Simulation summary

HCl [P6_3mc]
functional: DFT (PBEsol)
volume: 21 Å³ per atom
lab value: HCl (Cmc21): volume = 19.77 Å³/atom (diffraction)

Lu2InSn3O6 [C2/m], -3% biaxial strain in the (010) plane, other dimensions held
functional: HSEsol+SOC
computed band gap: 0.0 eV

Al3NPAs [Imm2]
functional: r2SCAN meta-GGA
computed lowest direct bandgap: 0.869 eV

PdAuIn4 [P4/mmm]
functional: HSEsol
elastic constant C33: 129.2 GPa
elastic constant C44: 40.20 GPa
Poisson's ratio ν_H in the Hill approximation: 0.326
polycrystalline longitudinal sound velocity: 3.788 km s⁻¹
S-wave velocity of the polycrystalline material: 1.923 km s⁻¹
Θ_D (elastic): 229.3 K

Ba3SrN4Cl2 [P1]
functional: HSE06 hybrid DFT
volume: 23 Å³ per atom

InGa2Al3P6 [Pmm2]
functional: DFT (PBEsol)
E_form: -0.4 eV atom⁻¹

Ca4YScSe6 [C2/m]
functional: HSE06 hybrid DFT
computed band gap: 0.0 eV

SrAg2Se2 [I4/mmm]
functional: BLYP
ΔE relative to P-3m1: 96.04 meV/atom

MgSc2Ru [P4/mmm]
functional: r2SCAN meta-GGA
volume: 20 Å³ per atom

SiC [Imm2], biaxial ε_∥ = +0.8%, (100) plane
functional: GFN1-xTB (tight binding)
elastic strain energy: 2.118 meV/atom
mean in-plane stress (negative in compression): 3.615 GPa

Ag2CuSn [P4/mmm]
functional: DFT (PBEsol)
remark: without LO-TO splitting
highest phonon wavenumber at q = 0 (without LO–TO splitting): 168 cm^-1

MgSc2O [R3m]
functional: DFT-LDA
mean density of states in a window of roughly ±0.2 eV centred on E_F: 0.723 states/eV per atom
mean Fermi velocity ⟨v_F⟩: 2.676 10⁵ m/s

Cd2HgS2Se [P1]
functional: r2SCAN meta-GGA
E_form: -0.5 eV atom⁻¹

SrZrP2O8 [C2/m]
functional: r2SCAN meta-GGA
remark: doubtful
hole effective mass (harmonic mean over directions): 5.390 m0

Hg3SeTe2 [I-4m2], -2.25% [100] uniaxial strain, lateral dimensions fixed
functional: Stillinger-Weber (force field)
elastic strain energy: 3.438 meV/atom
uniaxial stress σ (positive in tension): -1.537 GPa

BaNiO3 [P6_3mc], uniaxial strain ε = +3% along [11-20]
functional: r2SCAN meta-GGA
remark: doubtful
elastic strain energy: 4.915 meV/atom
uniaxial stress σ (positive in tension): 3.847 GPa

KSrSCl [R3m]
functional: TASK
remark: doubtful
hole effective mass (harmonic mean over directions): 2.413 m0

Ta3Ir2In3 [P-62m]
functional: SevenNet-l3i5 (machine-learned potential)
remark: doubtful: it relaxed to a cell whose proportions differ from the given one's by over 8%
B_0: 146 GPa

ordered Hf0.25Ti0.5Zr0.25N [P3m1]
functional: DFT-LDA
volume: 10 Å³ per atom

ordered Zn0.5Hg0.5Se0.5Te0.5 [P3m1]
functional: r2SCAN meta-GGA
volume: 29 Å³ per atom

ZrAuCu4 [F-43m]
functional: DFT (PBEsol)
ρ(300 K): 36 μΩ cm

α-cristobalite SiO2 [P41212]
functional: DFT (PBEsol)
VRH shear modulus G: 39.79 GPa
Young's modulus E in the Hill approximation: 61.21 GPa
elastic constant C11: 52.39 GPa
elastic constant C12: 2.93 GPa
elastic constant C13: -7.13 GPa
elastic constant C33: 45.21 GPa
lab value: shear modulus = 39.1 GPa (low cristobalite), Young's modulus = 65.17 GPa (α-cristobalite, 298 K, isotropic aggregate average from single-crystal elastic constants), C11 = 59.4 GPa (single crystal, Brillouin scattering), C12 = 3.8 GPa (Brillouin scattering), C13 = -4.4 GPa (single crystal, Brillouin scattering), C33 = 42.4 GPa (Brillouin scattering)

CaCdGa3 [F222]
functional: SCAN
mean density of states in a window of roughly ±0.4 eV centred on E_F: 0.226 states/eV per atom

Be3CdSe2Te2 [C2]
functional: SevenNet-0 (machine-learned potential)
B_0: 56 GPa